DFT results

Formula & Space group & Case & experiment & Method & Result \\
\hline
magnesium monosulfide (MgS) & P6₃mc & (0001) in-plane biaxial strain of -2.4% & unstrained MgS (Fm-3m): volume 17.61 Å³/atom (diffraction) & DFT-LDA & V/N 21 Å³ per atom \\
CuAu-ordered Ga₂PAs & - & (100) in-plane biaxial strain of +1% & - & DFT (PBEsol) & E_strained − E_unstrained 1.851 meV/atom; half-trace of the in-plane stress tensor (compression negative) 1.631 GPa \\
Heusler GaMnCo₂ & - & [110] axis strained uniaxially by +0.75% & unstrained GaMnCo2 (cubic Heusler, Fm-3m): saturation moment per atom 1.01 μB & DFT (PBE) & net spin moment 1.0 Bohr magnetons per atom \\
defect chalcopyrite cadmium gallium telluride & - & - & - & PET-OMAD-S (machine-learned potential) & Hill-averaged shear modulus GH 17.71 GPa; E_Hill 44.20 GPa; C11 42.25 GPa; C12 18.06 GPa; C13 24.01 GPa; C33 48.52 GPa \\
TiZrS₄ & P4̄m2 & P = 8 GPa & - & DFT (PBEsol) & V/N 18 Å³ per atom \\
metallic silver (Ag) & - & [110] axis strained uniaxially by -3% & unstrained Ag (Fm-3m): volume 16.87 Å³/atom (diffraction) & EAM (force field) & V/N 17 Å³ per atom \\
CuAg₂Co & P6̄m2 & (0001) in-plane biaxial strain of -0.5% & - & DFT (PBE) & lattice parameter a 2.745 Å; lattice parameter c 9.031 Å; calculated density 9.533 g/cm^3; average nearest-neighbour interatomic distance 2.745 Å; shortest center-to-vertex distance in the Co coordination polyhedron 2.745 Å; first-shell Co bond distance (max.) 2.759 Å \\
Al₂TaZr₃C₂ & P3m1 & [0001] axis strained uniaxially by +0.75% & - & LAK & calculated bandgap energy 0.0 eV \\